rev-vdW-DF2 run on Ti2S3Se (P3m1), +0.75% biaxial strain in the (0001) plane finished: volume = 19.6 Å³ per atom
MACE-MPA-0 (machine-learned potential) run on ordered HgS0.75Se0.25 (P3m1, trigonal) finished: volume = 28.1 Å³ per atom
PET-OMat-S (machine-learned potential) run on Nb8Ni2GaSi (P422, tetragonal) finished: volume = 16.4 Å³ per atom
r2SCAN+D3(BJ)-ATM run on SnHfNb2S8 (P3m1, trigonal) finished: volume = 21.2 Å³ per atom
MACE-MPA-0 (machine-learned potential) run on LaYN2 (P4/mmm, tetragonal) finished: volume = 16.9 Å³ per atom
vdW-DF2 run on ordered Cd0.5Zn0.5Se (P3m1, trigonal) finished: volume = 29.5 Å³ per atom
PET-OMat-S (machine-learned potential) run on SiGe2N4 (P21/m, monoclinic) finished: volume = 12.0 Å³ per atom
r2SCAN meta-GGA run on rock-salt hafnium mononitride finished: volume = 11.5 Å³ per atom; vs measured: volume 11.53 Å³/atom (diffraction)